[GGA-PBEsol] TeSe3O [P1], +1.5% biaxial strain in the (001) plane: unit-cell parameter a = 4.121 Å, b-axis length = 6.334 Å, lattice parameter c = 9.705 Å, density ρ = 5.162 g/cm^3, ⟨dNN⟩ = 2.237 Å, shortest Se nearest-neighbour distance = 2.329 Å
[GGA-PBEsol] ZrPdF₆ [R3̄], P = 1.5 GPa: electronic density of states near the Fermi level (within about 0.2 eV) = 1.028 states/eV per atom
[BEEF-vdW] PtCoRuTa [Pmmm] (remark: without LO-TO splitting): top zone-centre optical mode = 219 cm⁻¹
[HSE06+D3(BJ)] FeI₄ [I4̄2m] (remark: doubtful: it relaxed to a cell whose proportions differ from the given one's by over 8%): average volume per atom = 35.9 A^3/atom
[r²SCAN] MoTiZrO₆ [Cm]: average Ti-site bond length (7 nearest neighbors) = 2.083 Å
[GGA-PBEsol] GaAlAu₁₀Sr₂ [P4̄m2]: average volume per atom = 19.2 A^3/atom
[TASK] CrZr₄N₅ [R3̄m]: magnetic moment per atom = 0.22 μB per atom
[PET-OMat-S (machine-learned potential)] BAl3AsSb3 [P3m1]: elastic stiffness coefficient c44 = 24.56 GPa, Poisson's ratio (Hill) = 0.315, Vickers hardness HV from an empirical formula = 3.465 GPa, longitudinal sound velocity vl (polycrystalline) = 4.491 km/s, vt (polycrystal) = 2.333 km/s, Debye temperature from elastic constants = 261.8 K
[DFT-LDA] Cu₄Ir₃Ta₃ [P3m1]: electronic density of states near the Fermi level (within about 0.2 eV) = 0.902 states/eV per atom
[HSEsol] Sc4AsTe4 [C2/m]: average volume per atom = 25.4 A^3/atom
[TPSS] Ag5GaAs [P4/mmm]: calculated VBM–CBM gap = 0.00 eV
[GGA-PBEsol] PdS [P63/mmc]: lowest optical phonon frequency at Γ (imaginary shown as negative) = 88.36 cm⁻¹
[PBE0] Li2YScS4 [P2/m]: calculated VBM–CBM gap = 3.29 eV
[DFT-LDA] MAX-phase GaMo₂C, -0.8% uniaxial strain parallel to [0001]: electronic density of states near the Fermi level (within about 0.2 eV) = 0.573 states/eV per atom
[HSE] GaPdRhTi [F4̄3m], in the unit cell of MnRhPdGa: electronic density of states near the Fermi level (within about 0.2 eV) = 0.552 states/eV per atom, Fermi velocity averaged over the Fermi surface = 4.475 10⁵ m/s
[rev-vdW-DF2] PtSnHfSe₆ [P3m1]: calculated VBM–CBM gap = 0.00 eV
[GGA-PBEsol] MnNa₂RbO₄ [I4̄] (remark: doubtful): electron band mass = 2.64 m_e
[PET-OMat-S (machine-learned potential)] Hf2Ir2Co2SnAl [P-4m2]: average volume per atom = 15.8 A^3/atom
[SCAN+rVV10] A15 PdV₃: formation energy per atom = -0.22 eV atom⁻¹
[GGA-PBEsol] Al₃CuRu [I4mm], +6.75% [110]/[001] shear strain: 589 nm reflectivity = 50.45 %, optical constant n at 589 nm = 3.176, extinction coefficient κ (λ = 589 nm) = 2.864, optical constant n at 193 nm = 1.415, extinction coefficient κ (λ = 193 nm) = 2.521
[r2SCAN+D3(BJ)] BaCaMg4Bi4 [Cmme]: electron band mass = 0.33 m_e
[HSE] ZnCu₂SiS₃Te [Amm2], Cm site ordering, fraction of unlike pairs = 42%: calculated VBM–CBM gap = 1.75 eV
[r²SCAN] alpha-quartz silicon(IV) oxide: average volume per atom = 12.6 A^3/atom; vs experiment: volume 12.62 Å³/atom (diffraction)
[GGA-PBEsol] chalcopyrite copper aluminum selenide: average volume per atom = 21.3 A^3/atom; vs experiment: volume 21.54 Å³/atom (diffraction)